Simulation summary

C14 ScOs₂ by r2SCAN+rVV10 => spin moment of Os 0.00 μB
LaOs2 (P63/mmc) by r2SCAN+D4 => spin moment of Os 0.00 μB
NaOsO3 (Pnma) by optB88-vdW => spin moment of Os 0.74 μB [observed: ordered moment 1 μB (perovskite, for Os)]
pyrochlore KOs₂O₆ by vdW-DF-cx => spin moment of Os 0.00 μB
rutile OsO₂ by PBE0 => spin moment of Os 0.89 μB